First-principles data

Within r2SCAN, ZnSbF5 in C2/c is found to have a B0 of 42 GPa. Within r2SCAN+rVV10, Cs1 Mo6 Te7 in R3̄ is found to have a B0 of 35 GPa. Within r2SCAN, Ga1 N3 Sc4 in P6₃/mmc is found to have a B0 of 151 GPa. Within r2SCAN+rVV10, Al1 Ca1 Pd1 Sr1 in R3m is found to have a B0 of 28 GPa. Within r2SCAN, Hf2RuPdSb2 in I-42d is found to have a B0 of 146 GPa. Within r2SCAN, MgAu2Al in P4/mmm is found to have a B0 of 116 GPa. ordered inverse spinel MgGa₂O₄ in P4₁22 was studied in r2SCAN, where its B0 equals 198 GPa. When MgGa2O4 (spinel, Fd-3m) is measured, the bulk modulus is 192 GPa (single crystal, 298 K, derived from measured elastic stiffnesses). Within r2SCAN, Al2 La1 Pd1 Pt2 in P3̄m1 is found to have a B0 of 124 GPa. Ba1 Ge1 Sb1 in P6̄m2 was studied in r2SCAN+rVV10, where its B0 equals 40 GPa. C₁₀H₁₂Cl₂CuN₄O₂ in P1̄ was studied in r2SCAN+rVV10, where its B0 equals 16 GPa. Within r2SCAN+U, Cu1 Fe1 O12 V4 in C2 is found to have a B0 of 68 GPa. O6 Rh1 Ru1 Sr1 in P312 was studied in r2SCAN, where its B0 equals 101 GPa. Within r2SCAN+U, VO₂(B) is found to have a B0 of 178 GPa. When VO2 (C2/m) is measured, the bulk modulus is 129.1 GPa (nanostructure, X-ray diffraction in a diamond anvil cell). Within r2SCAN+rVV10, Al1 In3 Sb4 in I4̄2m is found to have a B0 of 49 GPa. Li₂C₅O₅·2H₂O in C2/c was studied in r2SCAN+rVV10, where its B0 equals 32 GPa. Within r2SCAN, Ni3 Pd2 Ti4 in C2/m is found to have a B0 of 170 GPa. Within r2SCAN+U, perovskite KVF₃ in Pm3̄m is found to have a B0 of 75 GPa. Within r2SCAN, Ca2 Nb1 O6 Pd1 in P2₁/m is found to have a B0 of 158 GPa. C10H4N2S2 in P-1 was studied in r2SCAN+rVV10, where its B0 equals 15 GPa. Within r2SCAN, RhV2S4 in C2/m is found to have a B0 of 95 GPa. Within r2SCAN, Hf1 Mo1 Ni1 Ti1 in P4mm is found to have a B0 of 164 GPa. Within r2SCAN+rVV10, Cs1 Ho1 S2 in R3̄m is found to have a B0 of 49 GPa. ScTaRu2 in Fm-3m was studied in r2SCAN, where its B0 equals 220 GPa. LiMnFeF6 in P321 was studied in r2SCAN+U, where its B0 equals 70 GPa.